Within r²SCAN, trigonal CdZn2BiSb (space group #164) is found to have an electronic DOS in a window of about ±0.2 eV centered on the Fermi energy of 0.284 states/eV per atom.

SrEuGa8 (space group C2/m) was studied in MACE-MPA-0 (machine-learned potential) (remark: without LO-TO splitting), where its top zone-centre optical mode equals 219 cm⁻¹.

orthorhombic GeCPb6 (space group #35) was studied in v2-sregTM (remark: doubtful), where its electronic DOS in a window of about ±0.2 eV centered on the Fermi energy equals 0.335 states/eV per atom.

Within GGA-PBEsol, orthorhombic In5MnPt6 (space group #71) is found to have an electronic DOS in a window of about ±0.4 eV centered on the Fermi energy of 0.411 states/eV per atom, a spin polarisation in the vicinity of the Fermi level of -5.07 % and a largest atomic spin magnetic moment of 3.840 μ_B.

AuAgSn4 (space group R-3m) was studied in PET-OMat-S (machine-learned potential), where its energy relative to the P4/mmm ordering equals 0.341 meV atom⁻¹.

Within r²SCAN, half-Heusler LiInSn is found to have a volume per atom of 25.3 A^3/atom. In the lab, it shows a volume of 24.80 Å³/atom (diffraction).

monoclinic BaSr3Pt4Te4 (space group #12) (ε_[010] = -1%, uniaxial) was studied in HSE, where its volume per atom equals 27.0 A^3/atom.

Within SevenNet-0+D3(BJ) (machine-learned potential), Rb2LaYO4 (space group P2/m) (remark: without LO-TO splitting) is found to have a top zone-centre optical mode of 464 cm⁻¹.

monoclinic C6H3F3 (space group #15) (at p = 6 GPa) was studied in HSE12, where its effective mass of electrons equals 2.58 m0.

Within PET-OMat-S (machine-learned potential), AgScS2 (space group P3m1) is found to have a volume per atom of 21.1 A^3/atom.

Within GGA-PBEsol, Ni5Au2Sb (space group I4/mmm) (remark: without LO-TO splitting) is found to have a top zone-centre optical mode of 252 cm⁻¹.

MgV2ZrO6 (space group R3) (spins ferromagnetic) was studied in HSE, where its net magnetization equals 0.40 Bohr magnetons per atom.